First-principles data

Task: estimate the DFT-LDA result for In₂GaN₃ (#156).
Answer: lattice constant a 3.381 Å and lattice constant c 16.58 Å

Task: estimate the DFT (PBEsol) result for O substituting for N in Fe4N (Pm-3m) (25% O) (remark: doubtful).
Answer: lattice constant a 3.743 Å and change in volume per atom 3.558 %

Task: estimate the rVV10 result for Ge₃Bi₂Te₆ (#8).
Answer: lattice constant a 7.523 Å, lattice constant b 4.346 Å and lattice constant c 21.93 Å

Task: estimate the DFT (PBEsol) result for the Cu_Pt defect in Pt₂Ga₃ (#164) (1 out of 12).
Answer: lattice constant a 4.238 Å, lattice constant c 5.205 Å, mean distance from the doped site to its 11 nearest neighbours 2.680 Å and change in volume per atom -0.468 %

Task: estimate the PBE+D3(BJ) result for Ta substituting for Nb in HfNbS4 (P-3m1) (1 in 4).
Answer: lattice constant a 3.470 Å, lattice constant c 11.49 Å, mean distance from the doped site to its 6 nearest neighbours 2.483 Å and change in volume per atom 0.134 %

Q: What does DFT (PBEsol) give for the C_N defect in MoN (molybdenum mononitride) (#194) (1 out of 16)?
A: The lattice constant a is 2.837 Å, the lattice constant c is 11.30 Å, the mean distance from the doped site to its 6 nearest neighbours is 2.150 Å and the change in volume per atom is 0.192 %.

Q: What does DFT (PBEsol) give for Au substituting for Ag in Lu2AgTl (Fm-3m) (25% Au)?
A: The lattice constant a is 7.177 Å, the mean distance from the doped site to its 8 nearest neighbours is 3.088 Å and the change in volume per atom is -0.284 %.

Q: What does DFT (PBEsol) give for AgAlS2 (P3m1)?
A: The lattice constant a is 3.498 Å and the lattice constant c is 6.760 Å.
Measurements on AgAlS2 (P3m1) find a = 3.5, c = 6.84 Å (diffraction).

Task: estimate the DFT (PBE) result for ordered Zr₀.₅Ti₀.₅Si (#31).
Answer: lattice constant a 3.729 Å, lattice constant b 6.768 Å, lattice constant c 5.184 Å, density 4.956 g/cm³, mean distance to the nearest neighbour 2.545 Å and shortest distance between two atoms 2.444 Å

Q: What does r2SCAN meta-GGA give for the Cl_Se defect (4-fold site) in wilkmanite (trinickel tetraselenide) (#12) (1 out of 16)?
A: The lattice constant a is 12.16 Å, the lattice constant b is 3.609 Å, the lattice constant c is 6.140 Å, the mean distance from the doped site to its 4 nearest neighbours is 2.511 Å and the change in volume per atom is 0.410 %.

Task: estimate the DFT (PBEsol) result for NiAs-type nickel bismuthide.
Answer: lattice constant a 4.103 Å, lattice constant c 5.162 Å, density 11.81 g/cm³, mean distance to the nearest neighbour 2.639 Å and shortest distance between two atoms 2.581 Å
Experimentally, it has a = 4.072, c = 5.345 Å (NiAs type).

Task: estimate the r2SCAN meta-GGA result for Si substituting for As in GaBPAs (R3m) (1 in 7).
Answer: lattice constant a 3.569 Å, lattice constant c 18.22 Å, mean distance from the doped site to its 4 nearest neighbours 2.208 Å and change in volume per atom -1.246 %

Q: What does DFT (PBE) give for the Se_N defect in Ga₄P₃N (#215) (1 out of 4)?
A: The lattice constant a is 5.348 Å, the mean distance from the doped site to its 4 nearest neighbours is 2.604 Å and the change in volume per atom is 4.676 %.

Task: estimate the DFT (PBE) result for the Nb_W defect in W₂MoSi₆ (#21) (doped with 25% niobium).
Answer: lattice constant a 4.657 Å, lattice constant b 8.086 Å, lattice constant c 6.592 Å, mean distance from the doped site to its 10 nearest neighbours 2.653 Å and change in volume per atom 1.216 %

Task: estimate the DFT (PBE) result for TiNbCN (#160).
Answer: lattice constant a 3.086 Å and lattice constant c 15.26 Å

Task: estimate the DFT-LDA result for La substituting for Zr in monoclinic ZrO2 (P21/c) (1 in 8).
Answer: lattice constant a 5.195 Å, lattice constant b 5.240 Å, lattice constant c 5.300 Å, mean distance from the doped site to its 7 nearest neighbours 2.355 Å and change in volume per atom 4.511 %